Simulation summary

LAK run on Ag3AsO4 (silver(I) arsenate) (space group P-1, no. 2), neutral Ag self-interstitial (Ag(i)), 32-atom simulation cell finished: calculated largest energy gap near the Fermi level = 0.222 eV, calculated occupied-unoccupied gap = 0.000 eV [experimental value: undoped Ag3AsO4 (P-43n): band gap = 1.55 eV (powder, diffuse reflectance)]
DFT-PBEsol run on tetragonal scheelite BiVO4 (space group I41/a), Re substituting for V, 1 in 4 finished: calculated largest energy gap near the Fermi level = 1.784 eV, calculated occupied-unoccupied gap = 0.000 eV
DFT-HSE06 run on (10-10)-oriented Pt2RuSc3 surface (space group P-3m1, no. 164), thickness t = 11.8 Å finished: calculated electronic band gap = 0.0 eV
DFT (LDA) run on Br3KTl2 (space group Immm, no. 71) (remark: doubtful: it includes the strain energy of another functional's geometry) finished: formation enthalpy = -1.3 eV/atom
DFT-r2SCAN run on Ga6La3Sc4Y2 (space group F222, no. 22) finished: DOS near EF (about ±0.4 eV) = 0.888 states/eV per atom, formation energy referenced to the I4/mmm phases of LaSc2Ga2 and LaY2Ga2 = 9.717 meV/atom
DFT-r2SCAN run on Al6InN8Sc (space group C2/m, no. 12), N-site P (P(N)) (site 3 of 4), with 6.25% phosphorus finished: a = 19.90 Å, length of lattice vector b = 3.003 Å, c = 5.167 Å, mean dopant–neighbour distance over the 6 closest atoms = 2.301 Å, volume change per atom = 4.930 %
HSE06+D3 run on Zr4I8BrCl3 (space group Cm) finished: mean interatomic distance between chlorine and its 2 nearest neighbouring atoms = 2.523 Å, mean interatomic distance between bromine and its 2 nearest neighbouring atoms = 2.670 Å
TASK run on Zn13Fe2S6Se9 (space group P1), far pair finished: total magnetic moment per cell = 8 μB, largest atomic spin magnetic moment = 3.583 μB